As measured, unstrained B6 Th1 (Pm-3m) has a volume of 9.80 Å³/atom (diffraction). r2SCAN gives B6 Th1 (Pm-3m, #221) (-1.6% (001) biaxial strain) a mean atomic volume of 9.6 Å³/atom. Measurements on CaSO4 (Cmcm) find a formation enthalpy of -1434 kJ/mol (high-temperature oxide melt solution calorimetry). PBE gives anhydrite (CaSO4) (Cmcm) a formation energy from the elements of -2.13 eV per atom. PBEsol predicts that Si4 Ti1 Zr1 (Amm2, #38) (uniaxially strained by +1% along [010], zero transverse strain) has a N(EF) of 0.203 states/eV per atom, an E(ε) − E(0) of 1.230 meV per atom and a uniaxial stress (tension positive) of 2.549 GPa. Experiment gives SiO2 (amorphous) an electron mass of 0.5 m_e (film, tunnelling effective mass, thermally grown thin oxide, Fowler-Nordheim tunnelling). PBEsol gives β-quartz SiO2 (under uniaxial strain of -3% in the [1-100] direction) a CBM effective mass of 0.52 m₀. PET-MAD-S 1.6+D3(BJ) (machine-learned potential) predicts that Al1 Ga1 O3 (R-3, #148) (-1.6% (0001) biaxial strain) has a mean atomic volume of 8.8 Å³/atom. PBE predicts that As3 B2 Ga1 (Imm2, #44) has a lattice parameter along the a axis of 3.589 Å, a lattice constant b of 10.83 Å, a unit-cell edge length c of 5.174 Å, a ρ_calc of 5.219 g/cc, a nearest-neighbor distance averaged over all atoms of 2.153 Å and a shortest B nearest-neighbour distance of 2.104 Å. SCAN gives Pb3Sn2TiO9 (Pm) a hole eff. mass (directional harmonic avg.) of 0.838 m₀. MACE-MPA-0 (machine-learned potential) gives V3Mn3Sn2 (Pm) (-1% uniaxial strain along [010]) an E(ε) − E(0) of 0.702 meV per atom and a uniaxial stress (tension positive) of -1.526 GPa. PBE gives O8 Ta1 Ti2 V1 (Pmm2, #25) (strained +3% in shear between [100] and [001]) a density of states N(E) averaged over approximately EF ± 0.4 eV of 0.262 states/eV per atom, a spin polarisation in the vicinity of the Fermi level of 48.10 % and a maximum site-projected spin moment of 1.507 μ_B. r²SCAN+D3(BJ) gives PHF2 (P212121) (+2% biaxial strain in the (001) plane) (remark: doubtful) a CBM effective mass of 0.83 m₀. SevenNet-l3i5 (machine-learned potential) predicts that Ge1 Ru4 Sn3 (R3, #146) has a formation energy from the elements of -0.08 eV per atom. MACE-MPA-0 (machine-learned potential) predicts that Ca1 O6 Sr1 Ti1 Zr1 (P42/m, #84) has a relative energy vs. I-4 ordering of 6.737 meV per atom. SevenNet-l3i5 (machine-learned potential) gives Ag1 O8 Ta3 (Pmmn, #59) a formation energy from the elements of -2.47 eV per atom. When ZnTe (F-43m) is measured, the volume is 28.22 Å³/atom (diffraction). PBE predicts that cubic ZnTe has a mean atomic volume of 29.5 Å³/atom. LDA predicts that Ge1 Hf1 O8 Sn2 (Cmm2, #35) (under uniaxial strain of +1.5% in the [100] direction) has a lattice parameter along the a axis of 6.677 Å, a lattice constant b of 6.618 Å, a unit-cell edge length c of 6.188 Å, a ρ_calc of 7.488 g/cc, a nearest-neighbor distance averaged over all atoms of 1.967 Å and a shortest Ge nearest-neighbour distance of 1.900 Å. LDA gives demicheleite-(Cl) (BiSCl) (at p = 1.5 GPa) a CBM effective mass of 0.86 m₀. Experiment gives RuSi (phase not stated) a formation enthalpy of -84.5 kJ/mol (298 K). PET-OMat-S (machine-learned potential) gives FeSi-type RuSi (P213, #198) a formation energy from the elements of -0.62 eV per atom. PBE predicts that TiTaNbRu3 (Pmm2) has a density of states N(E) averaged over approximately EF ± 0.4 eV of 0.790 states/eV per atom. LDA gives N3 P1 Si1 (Amm2, #38) a CBM effective mass of 0.50 m₀. LDA gives PbZnSeTe (R3m) a polycrystalline shear modulus in the Voigt-Reuss-Hill approximation of 11.03 GPa, a Young's modulus E in the Hill approximation of 29.71 GPa, an elastic constant C11 of 57.81 GPa, an elastic constant C12 of 25.96 GPa and an elastic constant C13 of 22.96 GPa. As measured, unstrained PbBr2 (Pnma) has a volume of 30.34 Å³/atom (diffraction). LDA predicts that PbBr2 (Cmce) (+1% biaxial strain in the (001) plane) has a mean atomic volume of 33.3 Å³/atom. PBE predicts that Ge2 Nb1 O6 Sc1 (Amm2, #38) has a CBM effective mass of 1.10 m₀. r2SCAN gives B2 PdIn (at p = 9 GPa) a density of states N(E) averaged over approximately EF ± 0.2 eV of 0.291 states/eV per atom and an avg. Fermi velocity vF of 11.62 10⁵ m/s. PBE predicts that Mn1 Sc1 Si1 (P-62m, #189) (ferromagnetic) has a mean atomic volume of 15.7 Å³/atom.